With DFT (PBE), we obtain for SnGeO4 in #14 (biaxially strained by +2% in the (001) plane) a d_max from Sn to its first coordination shell of 2.109 angstrom and a relative change in the (001) interplanar spacing of -1.325 %.
With PET-OMat-S (machine-learned potential), we obtain for CsCl-type rhodium aluminide a K0 of 190 GPa.
With LAK, we obtain for TiZrO4 in R-3m a calculated band gap of 2.11 eV. As measured, TiZrO4 (alloy, Pbcn) has a band gap of 3.65 eV (diffuse reflectance at room temperature).
With hybrid DFT (HSE06), we obtain for manganese chloride (MnCl2) in #12 (biaxially strained by -3% in the (001) plane) a magnetization M of 0.00 μB/atom.